- MnCo₂B (Pnma, no. 62): DFT-PBEsol volume 9.3 Å^3/atom
- HfZrNi₂Sn₂ (R3m, no. 160), under biaxial strain of +3% in the (112̄0) plane: MACE-MPA-0 (machine-learned potential) volume 19.8 Å^3/atom
- rock-salt SnSe (Fm-3m): PET-MAD-S 1.6 (machine-learned potential) volume 27.4 Å^3/atom; vs measured: volume 27.27 Å³/atom (diffraction)
- YScAlN3 (Imm2): DFT (LDA) volume 11.2 Å^3/atom
- Rb2CaZnF6 (P4/mmm): DFT-PBEsol volume 15.8 Å^3/atom
- ZrTiO₄ (Pmn2₁, no. 31): DFT-PBE volume 19.3 Å^3/atom
- Zr₂CrB₂ (P4/mbm, no. 127), under biaxial strain of +3% in the (001) plane: DFT-PBE (remark: not the ground state) volume 13.7 Å^3/atom
- SnGe₇Si₄ (P3m1, no. 156): PET-MAD-S 1.6 (machine-learned potential) volume 22.9 Å^3/atom
- chalcopyrite CuGaTe2 (I-42d), -1.5% uniaxial strain along [001]: PET-MAD-S 1.6 (machine-learned potential) volume 27.3 Å^3/atom
- CuAu-I ordered InGaAs₂, at 4.5 GPa: PET-MAD-S 1.6 (machine-learned potential) volume 23.9 Å^3/atom
- Ta₃Ti₂C₃Si₂ (R3m, no. 160): PET-OMAD-S (machine-learned potential) volume 12.8 Å^3/atom
- Zn₂SSe (R3̄m, no. 166): PBE+D3(BJ) volume 17.2 Å^3/atom